Simulation summary

compound, space group, system, functional, remark, result, lab value
VWSSe3, P3m1, -, rev-vdW-DF2, -, density 7.220 g/cm³; mean distance to the nearest neighbour 2.477 Å; lattice constant a 3.276 Å; lattice constant c 12.47 Å; mean distance from the W site to its 6 nearest neighbours 2.560 Å, -
Mn3NiP, "P4/mmm, tetragonal", -, PBEsol, not the ground state, density of states within about 0.2 eV of the Fermi level 0.905 states/eV per atom; spin polarisation near the Fermi level -38.16 %; largest spin moment on one atom 4.043 μB, -
CoNi2Pt, "R3m, rhombohedral", -, PBE, -, formation energy 0.0 eV/atom, -
CdCuO2, "P3m1, trigonal", +0.8% uniaxial strain parallel to [0001], RPBE+D3, -, net magnetic moment 0.2 μB/atom, -
ordered W0.75Mo0.25Se2, "Pmm2, orthorhombic", "(010) biaxial strain, ε = +0.75%", HSEsol, -, calculated band gap 1.3 eV, -
CrCuF6Li, "P4_2nm, tetragonal", -, PBE+U, -, volume 11 Å³/atom, -
FeGe2LaPt, "I-4m2, tetragonal", -, MACE-MPA-0 (machine-learned potential), -, volume 19 Å³/atom, -
Cu3Au-type MnPt3, -, spins antiparallel between neighbouring (001) planes, PBE, -, lattice constant a 3.928 Å; density 17.54 g/cm³; mean distance to the nearest neighbour 2.774 Å, "MnPt3 (cP4, Pm-3m): a = 3.9 Å"
GaIMnSe2, "P2/m, monoclinic", -, PBE, -, largest spin moment on one atom 4.408 μB, -
ordered Zn2Sn0.5Si0.5O4, "C2/m, monoclinic", -, LAK, doubtful, hole mass (harmonic mean over directions) 2.207 m_e, -
CaLi3MnN3, "R-3, rhombohedral", -, PBEsol, -, calculated smallest direct gap 0.916 eV, "band gap = 1.19 eV (powder, diffuse reflectance)"
ordered AlP0.75As0.25, "R3m, rhombohedral", -3% uniaxial strain parallel to [1-100], PBE, -, mean transverse strain 0.772 %, -
TlGaTe2, R-3m, -, PBEsol, -, density 7.840 g/cm³; mean distance to the nearest neighbour 2.958 Å; lattice constant a 4.151 Å; lattice constant c 22.54 Å; mean distance from the Tl site to its 6 nearest neighbours 3.250 Å, -
hexagonal Mg2Ni, -, "(10-10) biaxial strain, ε = +1.2%", PET-OMAD-S (machine-learned potential), -, "energy relative to the unstrained cell 1.845 meV/atom; mean in-plane stress, positive in tension 1.465 GPa", -
Al2CuNi, "P4/mmm, tetragonal", "biaxially strained by +2% in the (001) plane, cell otherwise fixed", revPBE, -, density of states within about 0.2 eV of the Fermi level 0.255 states/eV per atom, -
ordered Y3In0.5Ga0.5N4, "C2/m, monoclinic", "+1.6% strain along [010], no Poisson relaxation", MACE-MPA-0 (machine-learned potential), -, "energy relative to the unstrained cell 2.835 meV/atom; uniaxial stress, positive in tension 4.004 GPa", -
wurtzite zinc(II) selenide, -, "(0001) biaxial strain, ε = +1%", vdW-DF-cx, -, lowest optical phonon at the zone centre (negative if imaginary) 61.01 cm⁻¹, -
NbW, "Pm-3m, cubic", -, SevenNet-l3i5 (machine-learned potential), -, shear modulus (Hill average) 55.22 GPa; Young's modulus (Hill average) 154.3 GPa; energy relative to the Cmmm structure -41.99 meV/atom, -
BiFeO2S, "P4mm, tetragonal", -, PBE, -, volume 17 Å³/atom, -
CGe2Pb, "P3m1, trigonal", -, vdW-DF, -, volume 23 Å³/atom, -
Mo2S2SeTe, P3m1, +1% uniaxial strain along [11-20], PBE+D3(BJ), -, volume 19 Å³/atom, -
CuZr2, "I4/mmm, tetragonal", -, PBE, -, volume 19 Å³/atom, volume = 19.33 Å³/atom (diffraction)
pilsenite (Bi4Te3), R-3m, +3% biaxial strain in the (0001) plane, SevenNet-0+D3(BJ) (machine-learned potential), -, "energy relative to the unstrained cell 4.951 meV/atom; mean in-plane stress, positive in tension 0.898 GPa", -
Al9Ru2, "P2_1/c, monoclinic", -, AM05, -, density of states within about 0.4 eV of the Fermi level 0.377 states/eV per atom, -